Simulation summary

Compound & Space group & Case & measured & Functional & Atomic volume [Å^3/atom] \\
\hline
Pb5CdSe3Te3 & P3m1 & -4.5% biaxial strain in the (11-20) plane & - & r²SCAN & 29.6 \\
Ge$_9$Sn & I$\bar{4}$, no. 82 & -0.8% equibiaxial strain in (001) & - & PET-MAD-S 1.6 (machine-learned potential) & 23.9 \\
CdBi2S4 & R-3m & +1.5% uniaxial strain along [1-100] & - & r2SCAN+D3(BJ) & 24.4 \\
Zn$_2$Be$_2$STe$_3$ & Pmm2, no. 25 & under 1.5 GPa & - & PBEsol & 22.1 \\
Hf$_2$TaS$_2$Se$_4$ & P3m1, no. 156 & - & - & r2SCAN+rVV10 & 23.2 \\
KAuSe & P4/nmm & - & KAuSe (Cmcm): volume 29.27 Å³/atom (diffraction) & MACE-MPA-0 (machine-learned potential) & 27.2 \\
ReWS$_2$Te$_2$ & Cm, no. 8 & under 2 GPa & - & r2SCAN+D3(BJ) & 20.7 \\
rhombohedral BaBiO3 & R-3 & -3% uniaxial strain along [0001] & unstrained BaBiO3 (R-3): volume 16.58 Å³/atom (diffraction) & HSE06 & 16.2 \\
potassium hexafluoroaluminate & R$\bar{3}$, no. 148 & - & - & LDA & 14.4 \\
LaAuO3 & Pm-3m & - & LaAuO3 (Pbcm): volume 15.02 Å³/atom (diffraction) & r2SCAN+rVV10 & 14.0 \\
WTi & P4/mmm, no. 123 & - & - & EAM (force field) & 16.6 \\
C$_2$H$_{12}$Ga$_2$N$_2$ & P2$_1$/c, no. 14 & - & - & PET-OMat-S+D3(BJ) (machine-learned potential) & 9.8 \\
Au2GaTe3 & Cc & - & - & MACE-MPA-0 (machine-learned potential) & 31.2 \\
SnCoAu$_2$ & F$\bar{4}$3m, no. 216 & - & - & r²SCAN & 17.6 \\
NaBiS2 & R3m & - & - & PET-OMat-S (machine-learned potential) & 24.9 \\
InB$_4$Sb$_5$ & Imm2, no. 44 & - & - & r²SCAN & 20.8 \\
Ga$_4$NP$_2$Sb & Pm, no. 6 & - & - & PET-MAD-S 1.6 (machine-learned potential) & 19.7 \\
Sn$_4$C$_2$AsSe & P$\bar{6}$m2, no. 187 & - & - & PBEsol & 18.4 \\
Zn6Se5Te & P-3m1 & - & - & r²SCAN & 19.6 \\
C2H7N3S2 & P-1 & at 2 GPa & - & PET-OMAD-S+D3(BJ) (machine-learned potential) & 8.3 \\
N-niobium(V) oxide & - & - & Nb2O5 (C2/c): volume 11.91 Å³/atom (diffraction) & PET-OMAD-S (machine-learned potential) & 14.1 \\
CuMoNb$_2$ & P4/mmm, no. 123 & - & - & r2SCAN+rVV10 & 15.8 \\
Cd$_4$Cu$_2$La$_3$ & C2/m, no. 12 & - & - & HSE12 & 25.4 \\
Al$_4$CuCo$_2$Ru & I4/mmm, no. 139 & -1.5% equibiaxial strain in (001) & - & PET-OMat-S (machine-learned potential) & 12.4 \\
Pd$_6$TiSc & P4/mmm, no. 123 & +2% equibiaxial strain in (001) & - & r²SCAN & 15.5 \\
Zr3NbFe2 & P4/mmm & - & - & PBEsol & 16.8 \\
B2 RuV & - & relaxed from the CsCl structure type & volume 13.50 Å³/atom (diffraction) & PET-OMat-S (machine-learned potential) & 13.6 \\
GaScY$_6$N$_8$ & P2/m, no. 10 & - & - & SevenNet-l3i5 (machine-learned potential) & 13.8 \\
NbTaZr & P3m1, no. 156 & -2.4% equibiaxial strain in (0001) & - & r²SCAN & 19.1 \\
C$_3$BrN & P2$_1$/m, no. 11 & - & - & r2SCAN+D3(BJ) & 18.4 \\
TiZrSi$_2$ & Pmm2, no. 25 & - & - & PBEsol & 15.8 \\
manganese aluminum & P4/mmm, no. 123 & -1.5% [110] uniaxial strain & - & OFR2 & 12.9 \\